r²SCAN gives SrTiSi2O7 (C2) a theoretical direct band gap deformation potential ∂Eg,dir/∂ln V of -5.77 eV and a modulus of hydrostatic compression of 142 GPa. r²SCAN gives orthorhombic Mg3Ta2O8 (Cmce, orthorhombic) a theoretical direct band gap deformation potential ∂Eg,dir/∂ln V of -3.98 eV and a modulus of hydrostatic compression of 112 GPa. r²SCAN gives monoclinic Ca2Pd3O8 (C2/m, monoclinic) a theoretical direct band gap deformation potential ∂Eg,dir/∂ln V of -1.05 eV and a modulus of hydrostatic compression of 127 GPa. When CeSiO4 (I41/amd) is measured, the bulk modulus is 171 GPa (zircon, powder, 300 K, high-pressure synchrotron XRD). r²SCAN predicts that CeSiO4 (I41/amd) has a theoretical direct band gap deformation potential ∂Eg,dir/∂ln V of -4.66 eV and a modulus of hydrostatic compression of 163 GPa. Measurements on VO2 (monoclinic M1, P21/c) find a bulk modulus of 194 GPa (single crystal, 300 K, single-crystal XRD equation of state). r2SCAN+U gives VO2 (Cc) a theoretical direct band gap deformation potential ∂Eg,dir/∂ln V of 1.73 eV, a volume dependence of the magnetic moment, ∂ln m/∂ln V of 0.42 and a modulus of hydrostatic compression of 107 GPa. r²SCAN gives rhombohedral BiTa3(PO4)6 (R3, rhombohedral) a theoretical direct band gap deformation potential ∂Eg,dir/∂ln V of -0.44 eV and a modulus of hydrostatic compression of 57.7 GPa. As measured, NiWO4 (monoclinic wolframite, P2/c) has a bulk modulus of 137 GPa (powder, high-pressure synchrotron XRD). r2SCAN+U predicts that monoclinic nickel tungstate (C2/m, monoclinic) has a theoretical direct band gap deformation potential ∂Eg,dir/∂ln V of 0.77 eV, a volume dependence of the magnetic moment, ∂ln m/∂ln V of -0.03 and a modulus of hydrostatic compression of 146 GPa. r2SCAN+rVV10 gives trigonal WMo2Se2S4 (P3m1, trigonal) a theoretical direct band gap deformation potential ∂Eg,dir/∂ln V of -1.65 eV and a modulus of hydrostatic compression of 35.8 GPa.